DFT results

HSE12+SOC gives HfPtNiZn [F-43m] a lowest optical phonon at the zone centre (negative if imaginary) of 101.8 cm⁻¹.

DFT-HSE06 gives BaAu2P4 [#139] a density of states within about 0.2 eV of the Fermi level of 0.256 states/eV per atom.

DFT-r2SCAN predicts that Al2B3N5 [I-4m2] (+2% biaxial strain in the (100) plane) has a volume of 7.8 Å³ per atom.

SevenNet-0 (machine-learned potential) gives InGa2AlSb2As2 [#8] (-3% uniaxial strain along [001]) an energy relative to the unstrained cell of 4.112 meV/atom and a uniaxial stress, positive in tension of -1.512 GPa.

vdW-DF predicts that PtCuAl2 [#119] has a density of states within about 0.2 eV of the Fermi level of 0.274 states/eV per atom and a mean Fermi velocity of 7.476 10⁵ m/s.

vdW-DF3-opt2 predicts that HfPt2Se5Te [#156] (-2.4% biaxial strain in the (0001) plane) has a density of states within about 0.2 eV of the Fermi level of 0.160 states/eV per atom, an energy relative to the unstrained cell of 11.71 meV/atom and a mean in-plane stress, positive in tension of -3.214 GPa.

DFT-r2SCAN gives Sn4SiGe3 [Cm] (-0.5% uniaxial strain along [001]) a lowest optical phonon at the zone centre (negative if imaginary) of 41.95 cm⁻¹.

DFT-r2SCAN gives Cs2MoOF5 [I4mm] (remark: without LO-TO splitting) a highest zone-center phonon of 955 cm⁻¹.

DFT-HSE06 gives HfSe [#187] (on the lattice of TiSe) a lowest optical phonon at the zone centre (negative if imaginary) of 277.1 cm⁻¹.

HISS gives ZrFe4Au [F-43m] (-1.5% biaxial strain in the (001) plane) a calculated band gap of 0.00 eV.

rVV10 predicts that As4SeS3Br4 [#8] has a volume of 26.3 Å³ per atom.

DFT-PBEsol predicts that Al2PAs [#166] (+2.4% biaxial strain in the (0001) plane) has a volume of 17.4 Å³ per atom.

MS1 gives Cs2PdS2 [#71] a hole mass (harmonic mean over directions) of 1.393 m_e.

DFT-r2SCAN predicts that Al2SSe2 [#109] has a formation energy of -1.06 eV per atom.

DFT-r2SCAN gives CdTiO3 [#161] a density of 6.117 g/cm³, a mean distance to the nearest neighbour of 1.939 Å, a lattice constant a of 5.355 Å, a lattice constant c of 13.66 Å and a mean distance from the Cd site to its 6 nearest neighbours of 2.351 Å. In the lab, CdTiO3 (orthorhombic, Pnma) shows a density of 6.5 g/cm³ (298 K).

r2SCAN+D3(BJ) gives CsRb2LaI6 [R3] a hole mass (harmonic mean over directions) of 6.799 m_e.

DFT (LDA) gives Ir6SiGe [#121] (remark: doubtful: it includes the strain energy of another functional's geometry) an energy of mixing from Ir3Si and Ir3Ge in the I4/mcm structure of 3.141 meV/atom.

DFT-r2SCAN predicts that SnHg2ZnTe4 [#160] has a volume of 36.0 Å³ per atom.

DFT-PBEsol gives TiRu4Pt [F-43m] a lowest optical phonon at the zone centre (negative if imaginary) of -104.7 cm⁻¹.

r2SCAN+rVV10 gives Pb2SnBr6 [#166] (at 4 GPa) a volume of 30.0 Å³ per atom.

DFT-r2SCAN gives Ta2RuV2N5 [P3m1] a volume of 9.8 Å³ per atom.

PET-OMAD-S (machine-learned potential) gives antiperovskite Ca3NBi (at 0.5 GPa) a volume of 22.5 Å³ per atom. When Ca3NBi (Pm-3m) at ambient pressure is measured, the volume is 23.36 Å³/atom (diffraction).

PET-OMat-S (machine-learned potential) gives LaMo5 [#123] a shear modulus (Hill average) of 41.76 GPa, a Young's modulus (Hill average) of 114.5 GPa, an elastic constant C11 of 278.8 GPa, an elastic constant C12 of 103.5 GPa, an elastic constant C13 of 93.62 GPa and an elastic constant C33 of 207.7 GPa.

DFT (LDA) gives BaHgO2 [#194] a calculated smallest direct gap of 2.362 eV.